Computed values

Q: What does HISS give for Nb₈Cu in #139?
A: The density of electronic states g(E) within roughly 0.2 eV on either side of the Fermi level is 0.838 states/eV per atom.

Task: estimate the HSE06 result for ordered Sn₀.₅Si₀.₅P in #122.
Answer: density of electronic states g(E) within roughly 0.2 eV on either side of the Fermi level 0.056 states/eV per atom

Q: What does HSE06 give for In₅NAs₃Sb in #160?
A: The density of electronic states g(E) within roughly 0.2 eV on either side of the Fermi level is 0.070 states/eV per atom.

Task: estimate the HSE06 result for ScPd₂Cd in #225.
Answer: density of electronic states g(E) within roughly 0.2 eV on either side of the Fermi level 0.425 states/eV per atom and mean carrier speed at the Fermi energy 8.451 10⁵ m/s

Task: estimate the GGA-PBEsol result for UPSe in P4/nmm (+0.8% uniaxial strain along [001]).
Answer: density of electronic states g(E) within roughly 0.2 eV on either side of the Fermi level 1.942 states/eV per atom, spin polarisation of the electronic states near the Fermi level 80.36 %, max. atomic spin moment ms 1.830 μB, strain energy Es 0.294 meV atom⁻¹ and uniaxial tensile stress (negative in compression) 0.650 GPa
Measurements on unstrained UPSe (P4/nmm) find an ordered moment of 1.35 μB (for U, 4 K, neutron powder diffraction).

Task: estimate the LDA+U result for PbRhF₆ in #166 (remark: doubtful: the smearing may have much effect on the result).
Answer: density of electronic states g(E) within roughly 0.2 eV on either side of the Fermi level 0.775 states/eV per atom, spin polarisation of the electronic states near the Fermi level -83.24 % and max. atomic spin moment ms 0.614 μB

Task: estimate the vdW-DF2 result for ordered Mg₀.₅Cd₀.₅Ni₂Ga in #65.
Answer: density of electronic states g(E) within roughly 0.2 eV on either side of the Fermi level 0.652 states/eV per atom

Task: estimate the r²SCAN result for YAg2Ga2 in I4/mmm (at 10 GPa).
Answer: density of electronic states g(E) within roughly 0.2 eV on either side of the Fermi level 0.460 states/eV per atom

Q: What does r²SCAN give for VSn2 in P6422?
A: The density of electronic states g(E) within roughly 0.2 eV on either side of the Fermi level is 0.243 states/eV per atom, the spin polarisation of the electronic states near the Fermi level is -87.29 % and the max. atomic spin moment ms is 1.192 μB.

Task: estimate the GGA-PBEsol result for NpAsTe in #129 (+3% axial strain along [001] at fixed cross-section).
Answer: density of electronic states g(E) within roughly 0.2 eV on either side of the Fermi level 2.615 states/eV per atom, spin polarisation of the electronic states near the Fermi level 92.88 %, max. atomic spin moment ms 3.446 μB, strain energy Es 6.443 meV atom⁻¹ and uniaxial tensile stress (negative in compression) 2.832 GPa

Task: estimate the r²SCAN result for Lu2InSi2 in Immm (on the lattice of Lu2AlSi2).
Answer: density of electronic states g(E) within roughly 0.2 eV on either side of the Fermi level 0.335 states/eV per atom

Q: What does GGA-PBEsol give for Sr₂Ag₂CoO₂Se₂ in #139?
A: The density of electronic states g(E) within roughly 0.2 eV on either side of the Fermi level is 0.469 states/eV per atom, the spin polarisation of the electronic states near the Fermi level is -85.05 % and the max. atomic spin moment ms is 1.980 μB.
Experiment gives it an ordered moment of 3.7 μB (for Co, 5 K, powder neutron diffraction).